DFT results

crystal & symmetry & system & functional & remark & result & measured \\
\hline
rhombohedral GaIn$_4$Sb$_5$ & R3m, rhombohedral & -0.5% [11$\bar{2}$0] uniaxial strain & GGA-PBE & - & energy relative to the unstrained cell 0.149 meV/atom; uniaxial stress, positive in tension -0.265 GPa & - \\
tetragonal CrO$_6$W & P4/mmm, tetragonal & - & GGA-PBE & - & volume 13.1 Å³ per atom & - \\
SC16 GaAs & Pa-3 & - & PET-MAD-S 1.6 (machine-learned potential) & - & energy relative to the NiAs type structure -283.6 meV/atom & - \\
rock-salt calcium sulfide & Fm$\bar{3}$m, cubic & pressure: 1.5 GPa & GGA-PBEsol & - & calculated smallest direct gap 2.957 eV & CaS (Fm-3m) at ambient pressure: smallest direct gap 5.3 eV \\
rhombohedral gadolinium orthogallate & R3c, rhombohedral & - & PBE+U & - & hole mass (harmonic mean over directions) 2.012 m_e; largest spin moment on one atom 6.844 μB & - \\
α-cristobalite silica & P4$_1$2$_1$2, tetragonal & - & SevenNet-l3i5 (machine-learned potential) & - & energy relative to the P6322 structure -1.80 meV/atom & - \\
Cu2SnS3 & Cc & -3.6% uniaxial strain along [010] & GGA-PBEsol & - & lattice constant a 6.695 Å; lattice constant b 11.01 Å; lattice constant c 6.728 Å; density 4.901 g/cm³; mean distance to the nearest neighbour 2.286 Å; shortest distance from Sn to its first shell of neighbours 2.404 Å & Cu2SnS3 (Cc): a = 6.653, b = 11.537, c = 6.665 Å (single crystal, single-crystal X-ray diffraction, on the paper's own axes); unstrained Cu2SnS3 (monoclinic, Cc): density 4.708 g/cm³ (X-ray density) \\
RuPt & P4/mmm & -1.6% biaxial strain in the (001) plane & GGA-PBEsol & - & density of states within about 0.2 eV of the Fermi level 1.308 states/eV per atom; mean Fermi velocity 4.949 10⁵ m/s; mean in-plane stress, positive in tension -8.070 GPa & - \\
hcp lithium & P6$_3$/mmc, hexagonal & - & GGA-PBE & - & Drude plasma energy (mean over directions) 6.477 eV; Drude plasma energy (in the basal plane) 6.343 eV; Drude plasma energy (along c) 6.737 eV; resistivity times mean free path, ρλ (mean over directions) 9.774 10⁻¹⁶ Ω m²; resistivity times mean free path, ρλ (in the basal plane) 10.05 10⁻¹⁶ Ω m²; resistivity times mean free path, ρλ (along c) 9.268 10⁻¹⁶ Ω m² & Li (Im-3m): plasma energy 6.4 eV (Drude fit to optical data), plasma energy 6.4 eV (by fitting optical data) \\
hexagonal GeNi$_6$SiSn & P$\bar{6}$, hexagonal & at the lattice parameters of Pt$_6$SnGeSi & GGA-PBE & - & calculated band gap 0.00 eV & - \\
cadmium iodide & - & 2D slab & PW91 & - & mean in-plane Young's modulus of the sheet 20.77 N/m & - \\
MgZnSn2O6 & R3 & +0.75% biaxial strain in the (0001) plane & GGA-PBEsol & - & volume 11.5 Å³ per atom & - \\
cubic sodium thioantimonate & - & - & GGA-PBEsol & - & shear modulus (Hill average) 6.47 GPa; Young's modulus (Hill average) 17.86 GPa; elastic constant C11 46.41 GPa; elastic constant C12 14.45 GPa; elastic constant C44 3.15 GPa & - \\
rhombohedral Cr$_2$LaO$_6$Y & R3, rhombohedral & - & r2SCAN+rVV10 & doubtful: it includes the strain energy of another functional's geometry & energy of formation -3.25 eV per atom & - \\
trigonal CoNiSn & P3m1, trigonal & - & vdW-DF & - & net moment 0.20 μB per atom & - \\
trigonal Cu$_2$InO$_4$Sc & P$\bar{3}$m1, trigonal & - & PBE+U & - & calculated band gap 0.93 eV & - \\
tetragonal gallium phosphate & I$\bar{4}$, tetragonal & - & WC & - & mean electron mass 0.60 electron masses & - \\
rhombohedral scandium aluminate & R32, rhombohedral & - & optB88-vdW & - & volume 10.3 Å³ per atom & ScAlO3 (Pnma): volume 9.30 Å³/atom (293 K, diffraction) \\
SnGeSSe & - & sheet & GGA-PBEsol & - & mean electron mass 0.21 electron masses & - \\
rhombohedral Cr2S3 & R-3 & - & GGA-PBE & not the ground state & volume 17.7 Å³ per atom & - \\
cubic CsSnBr3 & Pm-3m & - & GGA-PBEsol & - & density 4.219 g/cm³; mean distance to the nearest neighbour 3.131 Å; lattice constant a 5.783 Å; mean distance from the Sn site to its 6 nearest neighbours 2.891 Å & a = 5.785 Å (cubic perovskite, powder XRD) \\
PbSiGe2 & P3m1 & on the lattice of SnSiGe2 & GGA-PBEsol & - & density of states within about 0.2 eV of the Fermi level 0.125 states/eV per atom & - \\
rhombohedral Ga$_3$InO$_6$ & R3, rhombohedral & +2.4% [0001] uniaxial strain & GGA-PBE & - & lattice constant a 5.163 Å; lattice constant c 14.21 Å; density 6.375 g/cm³; mean distance to the nearest neighbour 1.978 Å; shortest distance from In to its first shell of neighbours 2.118 Å; longest distance from In to its first shell of neighbours 2.290 Å & - \\
Eu2Bi2O5 & P21/c & - & PBE+U & - & largest spin moment on one atom 6.720 μB & - \\
monoclinic As$_4$Nb$_2$P$_3$SbTa$_2$ & Cm, monoclinic & -1.5% isotropic strain within the (010) plane & SevenNet-l3i5 (machine-learned potential) & - & energy relative to the unstrained cell 6.056 meV/atom; mean in-plane stress, positive in tension -3.619 GPa & - \\
Sr2TiHfO6 & Amm2 & - & LDA+U & doubtful & hole mass (harmonic mean over directions) 1.389 m_e & - \\
orthorhombic MnNbZr & Imma, orthorhombic & -0.8% [001] uniaxial strain & GGA-PBE & - & volume 17.3 Å³ per atom & - \\
rhombohedral AlO$_3$V & R3c, rhombohedral & ferromagnetic (0001) planes stacked antiferromagnetically & GGA-PBE & - & net moment 0.00 μB per atom & - \\
orthorhombic GeO$_2$Pb & Cmc2$_1$, orthorhombic & - & GGA-PBE & doubtful & hole mass (harmonic mean over directions) 2.290 m_e & - \\
CdIn2GeO6 & P-6m2 & - & r2SCAN+D3(BJ) & doubtful: it includes the strain energy of another functional's geometry & energy of formation -1.52 eV per atom & - \\
tetragonal lutetium tantalate & P$\bar{4}$m2, tetragonal & - & GGA-PBEsol & doubtful & mean electron mass 0.65 electron masses & - \\
TaPt3 & Pm-3m & - & GGA-PBEsol & - & lowest optical phonon at the zone centre (negative if imaginary) 104.1 cm⁻¹ & - \\